| formula | symmetry | case | method | remark | average volume per atom [Å³ per atom] | experiment |
|---|---|---|---|---|---|---|
| orthorhombic CuGaSSe | I212121 | - | PET-MAD-S 1.6 (machine-learned potential) | - | 20.2 | - |
| cubic CsCdCl3 | Pm-3m | - | SCAN | - | 28.8 | volume 28.12 Å³/atom (diffraction) |
| tetragonal Cu3Rh | I4/mmm | - | MACE-MPA-0 (machine-learned potential) | - | 12.6 | - |
| orthorhombic C4Hf2NbTi | Pmm2 | - | optPBE-vdW | - | 11.8 | - |
| A15 V3As | Pm-3n | - | HSE06 | - | 12.8 | - |
| rhombohedral Ge4SSeTe2 | R3m | - | HSE12s | - | 24.7 | - |
| monoclinic Br3Cl3Ge2Sr | Cm | - | SCAN+rVV10 | - | 28.9 | - |
| ReB2-type ruthenium diboride | P63/mmc | -1% axial strain in the [0001] direction | HSE06 | - | 8.7 | unstrained RuB2 (Pmmn): volume 8.97 Å³/atom (diffraction) |
| c-boron nitride | - | - | PBEsol+D3 | - | 5.9 | volume 5.91 Å³/atom (diffraction) |
| tetragonal Hg3La2Sr | P4/mmm | - | r2SCAN+SOC | - | 29.9 | - |
| hexagonal AgAl3Ge2La3 | P-62m | - | HISS+SOC | - | 23.2 | - |
| orthorhombic BiInSb2Se6 | Imm2 | - | r2SCAN | - | 26.5 | - |
| monoclinic CaGeTe2 | Pm | - | SCAN+rVV10 | - | 30.3 | - |
| rhombohedral Ba2SSe | R3m | - | OFR2 | - | 33.4 | - |
| CuC2NH2Br | P-1 | +2.4% biaxial strain in the (010) plane | r2SCAN+D3(BJ) | - | 13.5 | unstrained CuC2NH2Br (P-1): volume 13.89 Å³/atom (120 K, diffraction) |
| rhombohedral NPdZr2 | R-3m | - | PET-OMat-S (machine-learned potential) | - | 15.9 | - |
| monoclinic O8TiV4 | C2/m | - | PBEsol | not the ground state | 10.4 | - |
| KSbS2 | C2/c | -0.75% uniaxial strain along [010] | PBEsol | - | 28.5 | - |
| rhombohedral InS2Sc | R-3m | (0001) biaxial strain, ε = -1% | r2SCAN | - | 22.4 | - |
| tetragonal CuZn4 | I4/mmm | - | r2SCAN+SOC | - | 13.4 | - |
| monoclinic Ga4N3P | Cm | - | HISS | - | 13.1 | - |
| orthorhombic LiO8 | F222 | - | HSEsol | - | 9.9 | - |
| CsSbCl6 | R-3 | +2.4% biaxial strain in the (0001) plane | LDA | - | 27.7 | - |
| H2AlBr5 | P1 | - | rVV10 | - | 26.6 | - |
| monoclinic CN3Nb2V2 | P2/m | - | SevenNet-0 (machine-learned potential) | - | 10.0 | - |
| orthorhombic Ba2Zn | Amm2 | - | LDA | - | 38.6 | - |
| trigonal CNTa2 | P3m1 | - | LDA | - | 13.0 | - |
| In5Sn | Cmmm | - | SOGGA | - | 25.2 | - |
| Ga4SiGe3O14 | R-3m | - | PBEsol | - | 9.4 | - |
| monoclinic Ba2CaPbS4 | P2/m | - | PET-OMat-S (machine-learned potential) | - | 29.3 | - |
| rhombohedral Cd2Hg3Se5 | R3m | - | r2SCAN | - | 29.3 | - |
| rhombohedral Ca2CdO6Te | R3 | - | r2SCAN | - | 13.2 | - |